| formula | symmetry | case | functional | result | measured |
|---|---|---|---|---|---|
| K2O | I41/amd | - | HSE06 hybrid DFT | calculated least direct gap 1.46 eV; density 1.78 g/cm³; energy above competing phases 58 meV/atom | K2O (phase not stated): density = 2.32 g/cm³ (293 K, cubic) |
| AlBeLi2 | F-43m | - | DFT (PBE) | volume 13.2 Å³/atom | - |
| Li2Ni3RuO8 | P-1 | - | r2SCAN+U | largest atomic moment 1.46 μB; magnetisation 0.00 T; lead of parallel spins over the best other order -12 meV per magnetic atom | - |
| Bi2MnTe4 | R-3m | - | HSE06 hybrid DFT | calculated least direct gap 1.21 eV | band gap = 0.17 eV (single crystal, 30 K, infrared interband onset) |
| CrMnNi2KF12 | Pmm2 | - | r2SCAN+U | volume 13.6 Å³/atom | - |
| CoGe | Pnma | spin-restricted | r2SCAN meta-GGA | shear modulus 80 GPa; Young's modulus 207 GPa | - |
| HfScLiS3 | P3m1 | - | r2SCAN meta-GGA | bulk modulus 76 GPa | - |
| elpasolite Cs2NaYBr6 | Fm-3m | - | the RPA on the volume (on PBEsol's orbitals) | volume by the RPA 35.56 Å³ per atom | volume = 36.12 Å³/atom (diffraction) |